Simulation summary

r²SCAN predicts that HfPdSn (space group P63mc) has a cell volume per atom of 20.0 Å3/atom. Measurements on HfPdSn (F-43m) find a volume of 20.83 Å³/atom (diffraction). r2SCAN+rVV10 gives PdSb3Se6 (space group P2_1/m) a Pd 4d electron count per atom (filled states) of 8.9, a centre of gravity of the occupied Pd 4d states with respect to the Fermi energy of -3.70 eV, a Sb 5s electron count per atom (filled states) of 1.9, a centre of gravity of the occupied Sb 5s states with respect to the Fermi energy of -9.12 eV, a Sb 5p electron count per atom (filled states) of 2.6 and a Se 4p electron count per atom (filled states) of 4.4. r2SCAN+U gives CoO2Pt (space group R-3m) an unsigned quadrupole coupling constant (QCC) of O of 3.01 MHz and an O NQR frequency ν_NQR (highest line) of 0.902 MHz. r²SCAN gives AgLaZn (space group C2/m) an absorptive part of the interband relative permittivity at 0.5 eV of 108, an absorptive part of the interband relative permittivity at 0.75 eV of 61, an absorptive part of the interband relative permittivity at 1 eV of 40, an absorptive part of the interband relative permittivity at 1.25 eV of 31, an absorptive part of the interband relative permittivity at 1.5 eV of 23 and an absorptive part of the interband relative permittivity at 2 eV of 13. r2SCAN shifted to the HSE06 gap gives AtBiMgO6 (space group P312) a theoretical energy difference ΔE (absorption onset minus band gap) of 0.07 eV, a direct absorption edge (α = 10 μm⁻¹) of 1.76 eV, a linear absorption coefficient (direct transitions, 589 nm) of 23 per μm and a theoretical maximum power conversion efficiency of a 0.5 μm thick solar cell from direct absorption of 30.3 %. r²SCAN gives Y4Mg3Zn (space group P4/mmm) an unscreened intraband plasma energy of 3.08 eV, a lowest-energy plasmon of 11.78 eV, a plasmonic FOM (−Re ε/Im ε) at 633 nm of 0.15, a solar-weighted absorptance of an optically thick sample of 44 %, a visible light transmission (VLT) through a 10 nm film of 29 % and a width of the photon-energy range with hyperbolic dispersion of 0.00 eV. r²SCAN predicts that Hf5Co2Ir (space group I4/mcm) has an absorptive part of the interband relative permittivity at 3 eV of 16 and an absorptive part of the interband relative permittivity at 5 eV of 9.7. r2SCAN+U gives Tl2MgNp3O12 (space group P-1) a V_zz at the Tl nucleus of -5.36 ×10²¹ V/m², a quadrupole asymmetry parameter for thallium of 0.88, a V_zz at the Mg nucleus of -0.62 ×10²¹ V/m², a quadrupole asymmetry parameter for magnesium of 0.75, an unsigned quadrupole coupling constant (QCC) of Mg of 2.99 MHz and a Mg NQR frequency ν_NQR (highest line) of 0.824 MHz. r2SCAN+U+rVV10 gives Cl8MgMn2Pb (space group P2/m) a m_e*[010] of 3.4 m_0, an effective mass m_n* for electrons 2° away from [101] of 8.0 m_0 and a conduction-band effective mass along the [10−1] axis of 13 m_0. r2SCAN+rVV10 predicts that AsSb2Te3Y6 (space group C2/m) has a mean atoms-in-molecules (AIM) charge on Y of 1.71 e, a mean atoms-in-molecules (AIM) charge on Sb of -1.87 e, a mean atoms-in-molecules (AIM) charge on As of -2.08 e and a mean atoms-in-molecules (AIM) charge on Te of -1.47 e. r²SCAN gives CaRu2 (space group Cmcm) a formation energy from the elements of 0.07 eV atom⁻¹. r²SCAN predicts that La6C2NCl3 (space group C2/m) has an absorptive part of the interband relative permittivity at 0.5 eV of 17, an absorptive part of the interband relative permittivity at 0.75 eV of 19, an absorptive part of the interband relative permittivity at 1 eV of 8.7, an absorptive part of the interband relative permittivity at 1.25 eV of 8.7, an absorptive part of the interband relative permittivity at 1.5 eV of 11 and an absorptive part of the interband relative permittivity at 2 eV of 3.9. r2SCAN+rVV10 predicts that SbSnTe2Y4 (space group P2/m) has an unscreened plasma frequency of 3.58 eV, an rms band velocity at the Fermi level of 7.68 ×10⁵ m/s, a product of resistivity and mean free path of 29.8 ×10⁻¹⁶ Ω m², a lowest plasma frequency ω_p of 3.51 eV, a plasma frequency along the direction where it is highest of 3.64 eV and an electrical resistivity times electron mean free path (ρ·λ) for transport along the best axis of 29.2 ×10⁻¹⁶ Ω m². r2SCAN+U predicts that SrCr2(P2O7)2 (space group P-1) has an effective DOS N_v (T = 300 K) of 1.9e+20 cm⁻³, an energy separation to the next valence band of the same spin of 0.05 eV and a depth of the opposite-spin valence-band top below the VBM of 1.06 eV. HSE06 predicts that Na2NbO6Re (space group P2_1/c) has a theoretical E_g of 0.35 eV. r2SCAN shifted to the HSE06 gap predicts that C6FLi3N6O6Sr2 (space group P6_3/m) has a n(0) of 1.79, an optical dielectric constant of 3.22, a n(589 nm) of 1.82, an optical birefringence (λ → ∞) of 0.309, a refractive-index anisotropy at 589 nm of 0.334 and an Abbe no. of 37. r²SCAN predicts that Bi2Li3Tb (space group P-3m1) has a shear modulus μ of 32.2 GPa, a Young's modulus E of 76.9 GPa, a ν of 0.19, a density of 7.28 g cm⁻³, a bulk modulus of 41.9 GPa and a universal anisotropic index of 0.89. r2SCAN+rVV10 gives Ac2PmS6Tl3 (space group C2/m) an electron density-of-states effective mass of 3.3 m_0, a N_c at 300 K of 1.5e+20 cm⁻³, a ΔE to next CB of 0.06 eV, an effective mass of a hole (m*_h) of 0.41 m_0, a hole density-of-states effective mass of 0.41 m_0 and an effective DOS N_v (T = 300 K) of 6.7e+18 cm⁻³. r²SCAN predicts that BaMgMnS3 (space group Cmcm) has a ΔE_hull of 51 meV per atom, a cohesion energy of 4.36 eV atom⁻¹ and a density of 3.82 g cm⁻³. r2SCAN+rVV10 predicts that CsAgPb2Br6 (space group R3) has a shortest Ag–Br bond length of 2.88 Å, a shortest Pb–Br bond length of 2.95 Å and a shortest Cs–Br bond length of 3.48 Å. r2SCAN+rVV10 predicts that C9H6O7Sr (space group P-1) has a ΔE_hull of 132 meV per atom, a cohesion energy of 5.50 eV atom⁻¹ and a density of 2.23 g cm⁻³. r²SCAN predicts that Ba2Ag4AuZn3 (space group P-4m2) has a mean atoms-in-molecules (AIM) charge on Ba of 1.30 e, a mean atoms-in-molecules (AIM) charge on Ag of -0.48 e, a mean atoms-in-molecules (AIM) charge on Au of -0.71 e and a mean atoms-in-molecules (AIM) charge on Zn of 0.01 e. r2SCAN+U+rVV10 predicts that Cl8Cr3Na2 (space group C2/m) has a c-axis hole mass m_h,c of 13 m_0. r²SCAN predicts that Cu2GePd6 (space group C2/m) has a PDOS(E_F) of palladium 4d orbitals per eV per atom of Pd of 0.39, a PDOS(E_F) of copper 3d orbitals per eV per atom of Cu of 0.14, a PDOS(E_F) of germanium 4s orbitals per eV per atom of Ge of 0.096 and a PDOS(E_F) of germanium 4p orbitals per eV per atom of Ge of 0.28. r²SCAN gives Cu3Si (space group Fm-3m) a DOS at the Fermi level of 0.21 per eV per atom. r2SCAN+rVV10 predicts that Cs2Cu2NbTe4 (space group C222) has an average volume of cesium atoms by Bader partitioning of 36.9 Å³, an average volume of copper atoms by Bader partitioning of 16.6 Å³, an average volume of niobium atoms by Bader partitioning of 18.0 Å³ and an average volume of tellurium atoms by Bader partitioning of 41.0 Å³. r²SCAN gives B6Be4O12Se (space group I-43m) a ΔE_hull of 0.0 meV per atom, a cohesion energy of 6.47 eV atom⁻¹ and a density of 3.30 g cm⁻³. r²SCAN gives Co2Hf3Si3 (space group Cmcm) a volume dependence of the magnetic moment, ∂ln m/∂ln V of 3.53 and a bulk modulus of 177 GPa. r²SCAN predicts that La2LiPuS5 (space group Cmc2_1) has a formation energy from the elements of -2.22 eV atom⁻¹. r²SCAN predicts that CoLa3Sn7 (space group Amm2) (remark: metallic, and in good metals electrons carry most of the heat) has a B/G of 1.74, a speed of sound (longitudinal) of 3.93 km/s, a sound velocity v_T (shear mode) of 2.24 km/s, a mean sound velocity v_m of 2.49 km/s, a Debye temperature θ_D of 248 K and a glass limit of κ_lat of 0.52 W/(m K). r²SCAN gives CoMg2N2 (space group C2/m) an electron density-of-states effective mass of 5.1 m_0, a N_c at 300 K of 2.9e+20 cm⁻³, an energy distance to the next-lowest conduction band with the same spin orientation of 0.11 eV, an effective mass of a hole (m*_h) of 9.2 m_0, a hole density-of-states effective mass of 14 m_0 and an effective DOS N_v (T = 300 K) of 1.3e+21 cm⁻³. r²SCAN gives Pd2PtSr2 (space group C2/c) a theoretical band gap including spin-orbit coupling of 0.00 eV.